r²SCAN+rVV10 gives the Bi2Ag2Ca(001) surface (space group P4/nmm, no. 129) an electron work function of 4.54 eV.
r²SCAN predicts that Pt15MgSi8 (space group I-4m2, no. 119) has a rigidity modulus of 56 GPa and a Young's modulus E of 154 GPa.
r²SCAN gives the CdCu2O4(110) surface (space group I41/a, no. 88) an ionization potential (semilocal DFT) of 6.66 eV and an electron affinity (semilocal DFT) of 6.08 eV.
Measurements on ScO2H (Pnma) find a bulk modulus of 101 GPa (powder, in situ X-ray diffraction to 4.12 GPa). r²SCAN+rVV10 gives diaspore-type ScO2H a bulk modulus K of 113 GPa.
r²SCAN gives the W4TiHf(311) surface (space group F-43m, no. 216) (remark: on the second side of (311), O next to Hf, H to Hf and W) a kinetic barrier to dissociation of surface-bound H2O with the r2SCAN meta-GGA of 0.24 eV and a r2SCAN transition-state energy for H2O dissociation of -0.888 eV.
r²SCAN+rVV10 gives Ga3AsTeSe2 (space group Cm, no. 8) an average volume per atom of 25.2 Å³ per atom.
r²SCAN gives a N interstitial (N_{i}) in Mg4Sr3Si4 (space group Immm, no. 71) a N binding energy (one added atom) of 0.92 eV, an effective volume of one added nitrogen atom of 7.9 Å³ and a net cell magnetic moment change ΔM for one added N atom of 0.74 Bohr magnetons.
r²SCAN+U+rVV10 gives CdCuF4 (space group I4/mcm, no. 140) a bulk modulus K of 109 GPa.
r²SCAN predicts that the LiGeTe2(001) surface (space group P-1, no. 2) has a CH4 adsorption energy ΔE_ads in the molecular state from r2SCAN of -0.15 eV.
r²SCAN+rVV10 predicts that Sn2Cs2Se5 (space group C2/c, no. 15) has a ρ of 4.99 g/cc, an energy relative to competing phases of -6 meV per atom and a cohesive energy Ec of 3.34 eV atom⁻¹.
r²SCANh gives ZrTe7Se8O32 (space group P1, no. 1) a formation energy from the elements of -1.04 eV atom⁻¹.
HSE gives Zn15CdSi8O40 (space group P1, no. 1) a calculated Eg (with SOC) of 4.24 eV.
r²SCAN predicts that a Cu interstitial (Cu_{i}) in PdNdP (space group P63/mmc, no. 194) (remark: 4f moments left out) has a Cu binding energy (one added atom) of -1.83 eV, an effective volume of one added copper atom of 14.5 Å³ and a net cell magnetic moment change ΔM for one added Cu atom of 0.00 Bohr magnetons.
DD-RSH-CAM with spin-orbit coupling gives BiO2 (space group C2/c) a calculated energy by which the lowest direct gap exceeds the band gap with the DD-RSH-CAM functional of 0.05 eV.
r²SCAN gives Al3CuSc3Ge2 (space group P-62m, no. 189) a rigidity modulus of 67 GPa and a Young's modulus E of 165 GPa.
r²SCAN predicts that Ti5Sb3N (space group P63/mcm, no. 193) has a bulk modulus K of 120 GPa.
r²SCAN+rVV10 predicts that Au2PtLa (space group C2/c, no. 15) has a net magnetization of 0.00 μB/atom.
r²SCAN+rVV10 gives Ir2Nb2Ca (space group I4/mmm, no. 139) a formation energy from the elements of -0.50 eV atom⁻¹.
r²SCAN+rVV10 predicts that BaSrAu2Bi2 (space group P-3m1) has an average volume per atom of 30.6 Å³ per atom.
HSE gives Tb2Zr2O7 (space group Fd-3m) (remark: 4f levels left out) a calculated smallest direct band-gap energy Eg,dir of 4.48 eV and a calculated Eg (with SOC) of 4.43 eV.
optB86b-vdW gives Zr2SiAsTe2 (space group P-4m2) an elongation of the equilibrium crystal shape of 1, a flatness of the minimum-surface-energy crystal shape of 4.67, a largest {hkl} Wulff area fraction of 66 %, a Wulff-averaged surface energy of 0.51 J/m2, a formation energy E_f of 5 nm NPs of -0.741 eV atom⁻¹ and a sphericity Ψ of the equilibrium particle shape of 0.65.
When Fe6ScGe6 (P6/mmm) is measured, the volume is 13.66 Å³/atom (diffraction). r²SCAN gives Fe6ScGe6 (space group P6/mmm, no. 191) an average volume per atom of 13.8 Å³ per atom.
r²SCANh gives SnZn12Ge5O24 (space group P1, no. 1) a net magnetization of 0.00 μB/atom.
the study of adsorption in HSE06 (starting from r²SCAN's structures) predicts that the GaTa3N(131) surface (space group Cmcm, no. 63) (remark: on one of two sides that nearly tie) has a ΔE_ads(OH) at the HSE06 level of -2.168 eV.